HSE predicts that a substitutional O impurity at the F site (next to 8 F, 1 La, 1 Na and 2 Sr) in sodium strontium lanthanum fluoride NaSrLaF6 (P3) (8.33% O doping) has a theoretical largest Eg near the Fermi energy of 4.012 eV, a theoretical E_LUMO − E_HOMO of 3.667 eV, a total spin magnetic moment of the cell of 1 Bohr magnetons and a maximum site-projected spin moment of 0.912 Bohr magnetons.
DD-r2SCANH predicts that neutral antisite Ge on the Sn sublattice (site 2 of 2) in Sn2GeS3Se3 (P3m1) (periodic cell with 36 atoms) has a theoretical largest Eg near the Fermi energy of 1.045 eV and a theoretical E_LUMO − E_HOMO of 1.045 eV.
Experiment gives undoped CuAlBr4 (P-42c) an optical gap of 4.39 eV (powder, diffuse reflectance onset). GGA-PBEsol predicts that a substitutional Sn impurity at the Al site in copper(I) tetrabromoaluminate (P-42c) (1 in every 4 substituted) has a theoretical largest Eg near the Fermi energy of 1.718 eV and a theoretical E_LUMO − E_HOMO of 0.000 eV.
HSEsol predicts that In4Se3S (P3m1) has a theoretical largest Eg near the Fermi energy of 1.008 eV and a theoretical E_LUMO − E_HOMO of 1.008 eV.
r2SCAN+D3(BJ) gives a substitutional Ag impurity at the Sc site in wolframite-type scandium tantalate (P2/c) (1 in every 4 substituted) a theoretical largest Eg near the Fermi energy of 2.896 eV and a theoretical E_LUMO − E_HOMO of 0.526 eV.
r²SCAN predicts that Mg2Al4Ti2SO11 (P1) (far configuration) has a theoretical largest Eg near the Fermi energy of 2.672 eV and a theoretical E_LUMO − E_HOMO of 2.672 eV.
HSE predicts that BeAg2SiTe4 (I-4) has a theoretical largest Eg near the Fermi energy of 1.793 eV and a theoretical E_LUMO − E_HOMO of 1.793 eV.
GW (G0W0@r2SCAN) gives a substitutional Pb impurity at the Ni site in barium nickelate (P6_3mc) (1 in every 6 substituted) a theoretical largest Eg near the Fermi energy of 3.006 eV and a theoretical E_LUMO − E_HOMO of 3.006 eV.
r2SCAN+rVV10 predicts that a substitutional P impurity at the Te site in a sheet of ScTeI (1 in every 12 substituted) has a theoretical largest Eg near the Fermi energy of 1.058 eV and a theoretical E_LUMO − E_HOMO of 0.000 eV.
B3PW91 gives the neutral O interstitial in rubidium lithium aluminum hydride Rb2LiAlH6 (P-3m1) (periodic cell with 60 atoms) a theoretical largest Eg near the Fermi energy of 4.117 eV and a theoretical E_LUMO − E_HOMO of 4.117 eV.
Measurements on Cu3Nb2O8 (P-1) find a band gap of 2.5 eV (film, 145 nm, 295 K, UV-vis absorption edge). HSE predicts that a substitutional W impurity at the Nb site in copper niobium oxide Cu3Nb2O8 (P-1) (1 in every 4 substituted) (remark: not the ground state; doubtful) has a theoretical largest Eg near the Fermi energy of 2.134 eV.
In experiments on GeS0.25Se0.75 (alloy, Pnma), the band gap is 1.27 eV (nanostructure, diffuse reflectance). HSE gives a substitutional Cl impurity at the S site (site 1 of 2) in Ge4SSe3 (Pm) (1 in every 4 substituted) a theoretical largest Eg near the Fermi energy of 1.125 eV and a theoretical E_LUMO − E_HOMO of 0.000 eV.
vdW-DF-cx predicts that a neutral Zr vacancy in Sr2ZrTiO6 (C2/m) (40-atom cell) (remark: doubtful: the moment doesn't fit the electron count, so bands are partly filled on this k-mesh) has a theoretical largest Eg near the Fermi energy of 2.375 eV and a theoretical E_LUMO − E_HOMO of 0.000 eV.
HSE06+D3(BJ) predicts that Ga5Al3Te3Se5 (P3m1) has a theoretical largest Eg near the Fermi energy of 1.059 eV and a theoretical E_LUMO − E_HOMO of 1.059 eV.
HSE predicts that a substitutional Mn impurity at the Ag site (site 1 of 2) in Ag2TeS3 (Cc) (1 in every 12 substituted) has a theoretical largest Eg near the Fermi energy of 0.558 eV, a theoretical E_LUMO − E_HOMO of 0.476 eV, a total spin magnetic moment of the cell of 4 Bohr magnetons and a maximum site-projected spin moment of 4.353 Bohr magnetons.
HSE predicts that antiperovskite rubidium auride oxide has a theoretical largest Eg near the Fermi energy of 1.054 eV and a theoretical E_LUMO − E_HOMO of 1.054 eV.
In experiments on undoped TeO2 (α, P41212), the optical gap is 3.75 eV. HSE predicts that a substitutional Au impurity at the Te site in alpha-tellurium dioxide (1 in every 8 substituted) has a theoretical largest Eg near the Fermi energy of 1.998 eV and a theoretical E_LUMO − E_HOMO of 0.000 eV.
In the lab, undoped Si3N4 (amorphous) shows a band gap of 5.0 eV (approximate value). HSE predicts that a substitutional Pb impurity at the Si site in beta-silicon nitride (P6_3/m) (16.7% Pb doping) has a theoretical largest Eg near the Fermi energy of 3.119 eV and a theoretical E_LUMO − E_HOMO of 3.119 eV.
CAM-B3LYP gives a neutral In-on-Al antisite (site 1 of 4) in InAl2Sb3 (Pm) (48-atom cell) a theoretical largest Eg near the Fermi energy of 3.909 eV and a theoretical E_LUMO − E_HOMO of 3.909 eV.
r2SCAN+rVV10 predicts that intermetallic TaRuFeAl (F-43m) has a theoretical largest Eg near the Fermi energy of 0.491 eV and a theoretical E_LUMO − E_HOMO of 0.491 eV.
HISS gives a neutral Mo vacancy defect in a sheet of CoTeMoO6 (periodic cell with 36 atoms) (remark: not the ground state) a theoretical largest Eg near the Fermi energy of 3.910 eV, a theoretical E_LUMO − E_HOMO of 3.910 eV, a total spin magnetic moment of the cell of 14 Bohr magnetons and a maximum site-projected spin moment of 2.740 Bohr magnetons.
r2SCANh gives a neutral Ba vacancy in Li3Ba2NbN4 (C2/c) (60-atom cell) a theoretical largest Eg near the Fermi energy of 2.643 eV, a total spin magnetic moment of the cell of 2 Bohr magnetons and a maximum site-projected spin moment of 0.522 Bohr magnetons.
DD-RSH-CAM gives the cesium gold cadmium selenide CsAuCdSe2 (C2/m) a theoretical largest Eg near the Fermi energy of 3.277 eV and a theoretical E_LUMO − E_HOMO of 3.277 eV.
DSH predicts that a substitutional Mn impurity at the Li site in rubidium lithium arsenide Rb2LiAs (Cmcm) (1 in every 8 substituted) has a theoretical largest Eg near the Fermi energy of 0.630 eV, a theoretical E_LUMO − E_HOMO of 0.526 eV, a total spin magnetic moment of the cell of 4 Bohr magnetons and a maximum site-projected spin moment of 4.610 Bohr magnetons.
HSE06+D3(BJ) gives a neutral S-on-Se antisite (site 3 of 4) in Hf3Ti2S2Se8 (C2/m) (45-atom cell) a theoretical largest Eg near the Fermi energy of 0.758 eV and a theoretical E_LUMO − E_HOMO of 0.758 eV.
r2SCAN-L gives a neutral In vacancy defect in rubidium thallium indium oxide Rb2TlInO4 (P2/m) (periodic cell with 32 atoms) a theoretical largest Eg near the Fermi energy of 1.397 eV and a theoretical E_LUMO − E_HOMO of 0.000 eV.
When undoped PtS2 (P-3m1) is measured, the band gap is 0.95 eV. HSE06+D3(BJ) gives Ti substituting for Pt in 1T-PtS2 (P-3m1) (1 in 9) a theoretical largest Eg near the Fermi energy of 1.313 eV and a theoretical E_LUMO − E_HOMO of 1.313 eV.
r2SCAN+rVV10 predicts that a substitutional Pb impurity at the In site in indium disilicate (Fd-3m) (1 in every 8 substituted) (remark: doubtful: the moment doesn't fit the electron count, so bands are partly filled on this k-mesh) has a theoretical largest Eg near the Fermi energy of 1.222 eV and a theoretical E_LUMO − E_HOMO of 0.000 eV.
GGA-PBEsol gives a neutral In-on-Al antisite in InGaAl2N4 (I-42m) (40-atom cell) a theoretical largest Eg near the Fermi energy of 1.776 eV and a theoretical E_LUMO − E_HOMO of 1.776 eV.
HISS+SOC predicts that a substitutional C impurity at the Sn site in SnGe2Si5 (Amm2) (1 in every 4 substituted) has a theoretical largest Eg near the Fermi energy of 1.017 eV and a theoretical E_LUMO − E_HOMO of 1.017 eV.
HSE gives a neutral Ga vacancy defect (site 1 of 3) in Ga3Al3P5Sb (P3m1) (periodic cell with 36 atoms) (remark: doubtful: the run may have ended in a false, metastable or unconverged electronic or spin state) a theoretical largest Eg near the Fermi energy of 0.746 eV.
In the lab, LuVO4 (I41/amd) shows a band gap of 3.8 eV (single crystal). RS-DDH gives lutetium orthovanadate (C2/c) a theoretical largest Eg near the Fermi energy of 4.776 eV and a theoretical E_LUMO − E_HOMO of 4.776 eV.